| crystal | symmetry | system | experimental value | method | remark | calculated bandgap [eV] |
|---|---|---|---|---|---|---|
| InPd3(311) surface | Pm-3m, #221 | t_film = 3.6 Å | - | DFT-r2SCAN | - | 0.00 |
| Ni4Pt2Co(100) surface | C2/m, #12 | t_film = 8.4 Å | - | HISS | - | 0.00 |
| NiLaAs2(100) surface | P4/nmm, #129 | t_film = 5.9 Å | - | DFT-HSE06 | - | 0.00 |
| Al4RhYGe2 | R-3m, #166 | - | - | TASK | - | 0.00 |
| BiKTe2(11-20) surface | R-3m, #166 | t_film = 4.5 Å | - | DFT-HSE06 | - | 2.25 |
| CuCo2Nb3 | P4/mmm, #123 | - | - | DFT-HSE06 | - | 0.00 |
| ordered CdS0.8Se0.2 | I-4, #82 | - | - | DFT-r2SCAN | - | 1.43 |
| Sr2CuO3 | Immm | - | optical gap 1.5 eV (roughly, the absorption edge, at an unstated temperature) | DFT (LDA) | doubtful: a missing or small moment may come from starting with too little spin, or none | 0.00 |
| AuPd2La(001) surface | Pmma, #51 | t_film = 20.5 Å | - | DFT-r2SCAN | - | 0.00 |
| Bi2GaAlCd2Te2 | Pm, #6 | - | - | DFT (LDA) | - | 0.00 |
| inverse Heusler CoMn2Sb(110) surface | - | t_film = 8.3 Å | - | DFT-HSE06 | - | 0.00 |
| Cu2NiMn(100) surface | I4/mmm, #139 | t_film = 7.0 Å | - | DFT-r2SCAN | - | 0.00 |
| SrGe2O5 | P-1, #2 | - | - | GW (G0W0 from r2SCAN) | - | 4.91 |
| PbCdBaSrTe4 | P-1, #2 | - | - | r2SCAN+rVV10 | - | 0.60 |
| CuCs2BrCl6(100) surface | I4/mmm, #139 | t_film = 11.2 Å | - | DFT-r2SCAN | - | 0.68 |
| CrMo2W | P4mm, #99 | - | - | DFT-HSE06 | - | 0.00 |